DFT (PBEsol) predicts that PtNiSi2 in Pmn2_1 has an a of 3.495 Å, a unit-cell parameter b of 5.339 Å, a unit-cell edge length c of 5.755 Å, a density of 9.585 g/cm3, an avg. NN distance rNN of 2.343 Å and a shortest Si nearest-neighbour distance of 2.340 Å. PBE+D3(BJ) gives Sc2I3Br3 in R3 an orientationally averaged effective hole mass (harmonic average) of 0.686 m_e, an isotropic shear modulus μ (Hill approximation) of 9.06 GPa, a Hill-averaged Young's modulus of 22.30 GPa, an elastic constant C11 of 37.59 GPa and an elastic constant C12 of 10.25 GPa. PBEsol+SOC gives K3Sr in Pm-3m a DOS near EF (about ±0.2 eV) of 1.054 states/eV per atom and an average electron speed at the Fermi level of 5.202 10⁵ m/s. PBE+U predicts that Sr3CaNi2O6 in Cm has a net magnetic moment μ of 0.0 Bohr magnetons per atom. DFT (PBEsol) predicts that Cu2InGaO4 in C2/m (uniaxial [001] strain of +2%) has an effective mass of electrons of 0.46 m_e. GW (G0W0 from PBE) gives LaB3O6 in C2 (remark: doubtful) a calculated band gap Eg of 10.0 eV. DFT (PBEsol) gives titanium dioxide (TiO2) in Fd-3m (+0.75% isotropic strain within the (001) plane) a calculated band gap Eg of 3.3 eV. In experiments on unstrained TiO2 (anatase, I41/amd), the band gap is 3.18 eV. DFT (PBEsol) gives ZnAl in Cm (-1% isotropic strain within the (001) plane) a DOS near EF (about ±0.2 eV) of 0.320 states/eV per atom. HSE06@PBE gives ilmenite-type ZnSiO3 in R-3 a calculated band gap Eg of 5.9 eV. DFT (PBEsol) predicts that GeC4Si3 in P3m1 has a calculated min. direct gap of 2.575 eV. MACE-MPA-0 (machine-learned potential) predicts that Al3B2P2As3 in R3m (-3% isotropic strain within the (11-20) plane) has a mean atomic volume of 18 Å³ per atom. DFT (PBEsol) gives TiNbCo4Al2 in Pmm2 a DOS near EF (about ±0.2 eV) of 0.934 states/eV per atom. r2SCAN meta-GGA predicts that In2AsP in P-4m2 (+2.4% biaxial strain in the (001) plane) has a mean atomic volume of 28 Å³ per atom. DFT (PBE) gives HfW3S4O4 in Cmmm (fixed HfTi3S4O4 cell) a DOS near EF (about ±0.4 eV) of 0.488 states/eV per atom. DFT (PBE) predicts that SnGeO3 in Cm has a ΔEf of -1.4 eV atom⁻¹. PBE+D3(BJ) predicts that BaAu2Se2 in I4/mmm (remark: doubtful: it includes the strain energy of another functional's geometry) has a ΔEf of -0.7 eV atom⁻¹. DFT (PBEsol) gives W3VS7Se in P3m1 (remark: doubtful: it includes the strain energy of another functional's geometry) a ΔEf of -0.9 eV atom⁻¹. HSE06+D3(BJ) gives a sheet of In5GaTe2Se4 (+3% biaxial strain in its plane) (remark: doubtful) an electron affinity χ of 4.5 eV. revPBE predicts that Sr2HfZrO6 in Fm-3m has an orientationally averaged effective hole mass (harmonic average) of 1.308 m_e. DFT-LDA gives In2Al2PAs3 in Pm a mean atomic volume of 24 Å³ per atom. DFT-LDA gives In3NSb2 in Immm (remark: doubtful: it includes the strain energy of another functional's geometry) a ΔEf of 0.1 eV atom⁻¹. DFT (PBEsol) predicts that CoFe in R-3m has a mean atomic volume of 11 Å³ per atom. Experimentally, CoFe (Pm-3m) has a volume of 11.66 Å³/atom (diffraction). DFT (PBEsol) predicts that SrBaZr2O6 in P4/mmm (uniaxial [100] strain of +1.5%) has a strain energy per atom of 2.736 meV atom⁻¹ and an axial stress under uniaxial loading (tensile positive) of 4.200 GPa. TPSS gives Cu2PdSn in P2_1/m ((001)-plane biaxial strain: +1%, cell clamped out of plane) a calculated band gap Eg of 0.0 eV.